Calculated properties

We ran r2SCAN on MgZn2O3 (space group Imm2) and found that its high-frequency dielectric constant ε∞ (r2SCAN) is 3.70. We ran r2SCAN on Ti4La2O11 (space group #173) and found that its density is 5.53 g cm⁻³, its E_hull (compound itself excluded from the hull) is 52 meV per atom and its cohesion energy is 6.89 eV atom⁻¹. We ran r2SCANh on CdK2SiTe4 (space group #121) and found that its high-frequency dielectric constant is 5.73, its lowest optical phonon frequency ω_opt(Γ) is 47 1/cm and its highest zone-centre vibrational frequency including the LO shift is 367 1/cm. We ran r2SCAN on L12 Cu3Pd(111) surface (space group #221) and found that its electron work function is 4.78 eV. When RbSbS2(001) surface (space group #15) is calculated with r2SCAN+rVV10, the surface energy is 0.23 J/m^2. We ran r2SCAN on Zn3Sc3O (space group #227) and found that its lowest principal value of ρe-ph at room temperature from r2SCAN with any correction for spin-orbit interaction is 109.41 μΩ-cm. We ran r2SCAN+rVV10 on AlGaGeSiAs2 (space group #186) and found that its atomic volume is 22.1 A^3/atom. We ran r2SCAN+U on Ti2CuO5 (space group #15) and found that its shear modulus G is 68 GPa and its Young's modulus E is 180 GPa. We ran r2SCAN on TaKSb2O6(10-10) surface (space group #164) and found that its surface energy is 0.22 J/m^2. We ran HSEsol on VWO4 (space group P2/c) and found that its largest local moment is 2.10 Bohr magnetons, its saturation magnetization is 0.00 T and its lowest energy among non-FM spin configurations, referenced to FM is -75 meV per magnetic atom. When Au6Pd5Sb (space group #123) is calculated with r2SCAN, the bulk modulus B0 is 162 GPa. When ZnAs (space group #61) (temperature: 300) is calculated with r2SCAN, the κph ∥ c (300 K, BTE, r2SCAN) is 3.59 W/m·K. Measurements on it find a thermal conductivity of 2 W/(m K) (295 K, total conductivity measured at 2-400 K). When ScRbF3 (space group #166) is calculated with r2SCAN, the ΔEf is -3.35 eV atom⁻¹. We ran AMSET without the carriers' screening of phonons (r2SCAN's bands fitted to HSE06's, with spin-orbit coupling) on MgSb2O4 (space group #135) (temperature: 900, bands: hse06, carriers: electrons, doping: 19) and found that its Seebeck coefficient calculated with AMSET at 900 K and an electron concentration of 10¹⁹ cm⁻³ is -489 μV K⁻¹, its n-type PF_max at 900 K calculated with AMSET is 3.8 μW/(cm K²), its (S²σ)_max along the best-performing axis (n-type, T = 900 K, AMSET) is 9.8 μW/(cm K²), its n-type power factor anisotropy at 900 K (AMSET, best-axis peak over worst-axis value at the same doping) is 12.0 and its maximum n-type thermoelectric figure of merit at 900 K for an assumed κL is 0.26. When Ta4Ti7N12 (space group #12) is calculated with r2SCAN, the atomic volume is 10.2 A^3/atom. When Os2LaB2 (space group #70) is calculated with r2SCAN, the density is 11.68 g cm⁻³, the E_hull (compound itself excluded from the hull) is -68 meV per atom, the cohesion energy is 7.03 eV atom⁻¹ and the N(EF) is 0.31 per eV per atom. When Ga2InLi (space group #123) is calculated with r2SCAN, the bulk modulus B0 is 49 GPa. When FeIr7 (space group Fm-3m) is calculated with r2SCAN, the ΔEf is -0.07 eV atom⁻¹. We ran TASK on Mg3Se2S (space group #194) and found that its theoretical difference between the minimum direct gap and the fundamental gap with the TASK functional is 0.72 eV. When Rh3Cr(10-11) surface (space group #194) is calculated with r2SCAN, the surface energy is 2.57 J/m^2. We ran r2SCAN on ScBiSe3 (space group #160) and found that its total magnetic moment per atom is 0.00 Bohr magnetons per atom. When MgLaSiN3 (space group #9) is calculated with HSE06, the theoretical electronic band gap is 2.87 eV. We ran r2SCAN on HgSbO3 (space group P41212) and found that its atomic volume is 14.2 A^3/atom. We ran PBEsol on Y3CS (space group C2/m) and found that its total magnetic moment per atom is 0.00 Bohr magnetons per atom.